[HSE06] chalcopyrite BeSiAs2: calculated band gap = 1.65 eV
[r²SCAN+rVV10] TlAgSe (P213): calculated band gap = 1.28 eV
[r²SCAN+U] Cr2F7 (Imma): calculated band gap = 1.00 eV
[HSE06] SrCuSF (P4/nmm): calculated band gap = 2.88 eV; vs expt.: band gap 3.1 eV
[r2SCAN] Al7C3N3 (P63mc): calculated band gap = 0.00 eV
[GW (G0W0 from r²SCAN)] BaSiF6 (R-3): calculated band gap = 12.89 eV
[r2SCAN] Na2BeF4 (Fddd): calculated band gap = 7.63 eV
[an optimally tuned hybrid with spin-orbit coupling] Sn2SI2 (C2/m): calculated band gap = 2.24 eV
[HSE06] NaPt2Se3 (R-3m): calculated band gap = 1.25 eV
[HSE06] Ca3AlSb3 (Pnma): calculated band gap = 0.97 eV
[G0W0 with spin-orbit coupling] LuOCl (Pmmn): calculated band gap = 7.12 eV
[r²SCAN+rVV10] Tm2TeO6 (P-31m) (remark: 4f levels left out): calculated band gap = 3.19 eV
[PBE] Al(CN2)(NH2) (I212121): calculated band gap = 3.58 eV
[LAK] K4ZnP2 (R-3m): calculated band gap = 1.40 eV
[r2SCAN] CsRhPtAs2 (I-4m2): calculated band gap = 0.00 eV
[HSE06] BaAuF (P4/nmm): calculated band gap = 1.75 eV